compound	space group	system	functional	remark	theoretical energy gap [eV]	experiment
In2Ni3Se2 shandite	-	8 GPa	DFT (r2SCAN)	-	0.00	-
KNa2O4Sb	I-42m	-	DD-RSH-CAM	-	6.70	-
Na2S	P42/mnm	-	r²SCAN+rVV10	-	2.25	-
Al3PtTa2	P63/mmc	lattice fixed to that of Ta2NiAl3	HSEsol+SOC	-	0.00	-
As4Ba3P2Sr3	P-62m	-	hybrid DFT (HSE06)	-	0.96	-
SbTaTi	I4/mmm	[001], [110] shear strain component = +1.8%	DFT-PBEsol	-	0.00	-
ordered Mg0.5Zn0.5Te	P3m1	-	hybrid DFT (HSE06)	-	2.24	-
In3GaAlSb5	Imm2	-	optB88-vdW	-	0.00	-
PbLaAuSeTe2	Cmcm	-	mBJ	-	1.00	-
CuLiSc2Se4	I-42m	[100], [001] shear strain component = +5.4%	DFT (LDA)	-	1.51	-
AuS	C2/m	-	HSE06+D3	-	1.26	-
Hg2S4SeZn3	I-4m2	-	PBE0+SOC	-	1.85	-
Bi4CdSr4Zn	Cm	-	PBE0	-	0.93	-
CdS4Sr3	Pm-3m	-	hybrid DFT (HSE06)	-	0.75	-
TaWMoP3	R3	-	r²SCAN+D3(BJ)-ATM	-	0.00	-
As4GaIn6P3	R3m	-	PBE0	-	1.28	-
rocksalt FK	-	(111) in-plane biaxial strain of +0.8%	hybrid DFT (HSE06)	-	8.03	unstrained FK (Fm-3m): band gap 10.8 eV
O3SnSr	Cmcm	-	hybrid DFT (HSE06)	-	4.07	O3SnSr (Pnma): band gap 3.9 eV (powder, 295 K, UV-Vis-NIR reflectance)
HfNb3S6	R-3	-	mTASK	-	0.89	-
LiNi2	P-3m1	-	hybrid DFT (HSE06)	-	0.00	-
GeO4Sr2	I4/mmm	-	DFT (r2SCAN)	-	3.44	-
Cd2Hg2S2SeTe	Pm	-	hybrid DFT (HSE06)	-	0.32	-
PtS	P42/m	-4.5% uniaxial strain parallel to [110]	r²SCAN+rVV10	-	0.32	unstrained PtS (tetragonal, B17, P42/mmc): optical gap 0.8 eV (polycrystal)
GeSe	Cmc21	on the lattice of SiSe	hybrid DFT (HSE06)	-	0.84	unstrained GeSe (orthorhombic, Pnma): band gap 1.16 eV
BaMn2PAs	I4mm	-	hybrid DFT (HSE06)	doubtful: it relaxed to a cell whose proportions differ from the given one's by over 8%	0.00	-
KHF2	R-3m	-	CAM-B3LYP	-	11.71	-
GaPPt5	P4/mmm	-	vdW-DF3-opt1	-	0.00	-
Al5GaP3Sb3	Pmm2	-	SCAN0	-	1.59	-
Co4IrTa	F-43m	-	DFT-PBEsol	-	0.00	-
PtS2Se2Ti	P-3m1	3 GPa	HISS	doubtful	0.33	-
Cd2Mg4OS5	Cm	-	DSH	-	3.06	-
CGaMo2	C2/m	-	DFT-PBEsol	doubtful: it relaxed to a cell whose proportions differ from the given one's by over 8%	0.00	CGaMo2 (P63/mmc): band gap 0 eV (a metal, no gap)